{"compound": "lithium metaborate", "space_group": "#14", "system": "6 GPa", "method": "PW91", "volume [Å³/atom]": 8.1, "experimental value": "LiBO2 (P21/c) at ambient pressure: volume = 9.26 Å³/atom (diffraction)"}
{"compound": "Y2Sc2Al3N7", "space_group": "#166", "system": "(0001) biaxial strain, ε = +1.2%", "method": "PET-OMat-S (machine-learned potential)", "volume [Å³/atom]": 11.3}
{"compound": "InGaAs2", "space_group": "P3m1", "system": "+1.6% biaxial strain in the (0001) plane", "method": "PBEsol", "volume [Å³/atom]": 26.0}
{"compound": "CoAg", "space_group": "#166", "system": "+1.5% [0001] uniaxial strain", "method": "PBEsol", "volume [Å³/atom]": 13.8}
{"compound": "ordered InP0.25As0.5Sb0.25", "space_group": "#38", "method": "PBEsol", "volume [Å³/atom]": 29.0}
{"compound": "H2CdO2", "space_group": "#164", "system": "(0001) biaxial strain, ε = -0.8%", "method": "PBE+D3(BJ)", "volume [Å³/atom]": 9.9, "experimental value": "unstrained H2CdO2 (Cm): volume = 9.85 Å³/atom (diffraction)"}
{"compound": "ordered Ge0.25Si0.75O2", "space_group": "#5", "system": "(001) biaxial strain, ε = -1.5%", "method": "PBEsol", "volume [Å³/atom]": 14.3}
{"compound": "Cd4Se2STe", "space_group": "Pmm2", "system": "-3% uniaxial strain along [100]", "method": "r2SCAN", "volume [Å³/atom]": 29.1}
{"compound": "ordered In0.25Ga0.25Al0.5N", "space_group": "#8", "system": "+2.4% [010] uniaxial strain", "method": "SevenNet-l3i5 (machine-learned potential)", "volume [Å³/atom]": 12.3}
{"compound": "sodium chloride", "space_group": "#194", "method": "PBE+D3(BJ)", "volume [Å³/atom]": 27.2, "experimental value": "NaCl (Fm-3m): volume = 22.43 Å³/atom (diffraction)"}
{"compound": "MnFeNi2", "space_group": "#44", "method": "PBEsol", "volume [Å³/atom]": 10.6}
{"compound": "Zn3CTe", "space_group": "#47", "method": "LDA", "volume [Å³/atom]": 16.7}
{"compound": "cubic Laves phase lanthanum dialuminide", "method": "PBE", "volume [Å³/atom]": 22.5}
{"compound": "BaPd2P2", "space_group": "I4/mmm", "system": "started as I4/mmm", "method": "PBEsol", "volume [Å³/atom]": 18.3}
{"compound": "Ba2GdBiO6", "space_group": "Fm-3m", "method": "PBE+U", "volume [Å³/atom]": 16.8}
{"compound": "monoclinic InGaO3", "system": "(001) biaxial strain, ε = -0.8%", "method": "PBEsol", "volume [Å³/atom]": 12.3, "experimental value": "unstrained InGaO3 (P63/mmc): volume = 11.42 Å³/atom (diffraction)"}
{"compound": "hexagonal Mg2Ni", "space_group": "#180", "system": "-3% [0001] uniaxial strain", "method": "LDA", "volume [Å³/atom]": 15.8, "experimental value": "unstrained Mg2Ni (P6222): volume = 17.25 Å³/atom (diffraction)"}
{"compound": "NbAs", "space_group": "I41md", "method": "PET-OMAD-S (machine-learned potential)", "volume [Å³/atom]": 17.2, "experimental value": "volume = 17.39 Å³/atom (diffraction)"}
{"compound": "MgAl2", "space_group": "Fd-3m", "system": "+1.5% biaxial strain in the (001) plane", "method": "SCAN", "volume [Å³/atom]": 18.8}
{"compound": "Ru4CoPtNi2", "space_group": "#123", "method": "r2SCAN", "remark": "doubtful", "volume [Å³/atom]": 12.8}
{"compound": "lanthanum scandate", "space_group": "#156", "method": "revPBE", "volume [Å³/atom]": 14.6, "experimental value": "LaScO3 (Pnma): volume = 13.31 Å³/atom (diffraction)"}
{"compound": "Nb2Co3Ag", "space_group": "#166", "method": "PBE", "volume [Å³/atom]": 14.3}
{"compound": "SnSi3CGe3", "space_group": "#8", "method": "GFN1-xTB (tight binding)", "volume [Å³/atom]": 20.5}
{"compound": "SiGe", "space_group": "P21/m", "system": "+1.2% biaxial strain in the (001) plane", "method": "PBEsol", "volume [Å³/atom]": 21.9}
{"compound": "Sn3SSe5", "space_group": "#156", "method": "PBE+D3(BJ)", "volume [Å³/atom]": 24.9}
{"compound": "GaB3N2As2", "space_group": "#44", "method": "LDA", "volume [Å³/atom]": 15.0}
{"compound": "Sr2GaVO6", "space_group": "#225", "method": "PBE", "volume [Å³/atom]": 11.9}
{"compound": "MoSSe", "space_group": "#156", "method": "rVV10", "volume [Å³/atom]": 19.7}
{"compound": "CdGeNP", "space_group": "#156", "method": "PET-OMat-S (machine-learned potential)", "volume [Å³/atom]": 18.8}
{"compound": "CsKPtCl3Br3", "space_group": "#160", "method": "r2SCAN", "volume [Å³/atom]": 31.0}
{"compound": "ErNi6Si6", "space_group": "#191", "method": "PBE", "volume [Å³/atom]": 12.7}
{"compound": "TiGeSiO6", "space_group": "#3", "system": "-2.4% [001] uniaxial strain", "method": "PBEsol", "volume [Å³/atom]": 16.6}